Simulation summary

Compound & Space group & Case & Functional & Cell volume per atom [Å³ per atom] & experimental value \\
\hline
CV$_{2}$ & P$\bar{3}$m1 & [0001] axis strained uniaxially by +3% & SCAN & 10.9 & unstrained CV2 (Pbcn): volume = 10.99 Å³/atom (diffraction) \\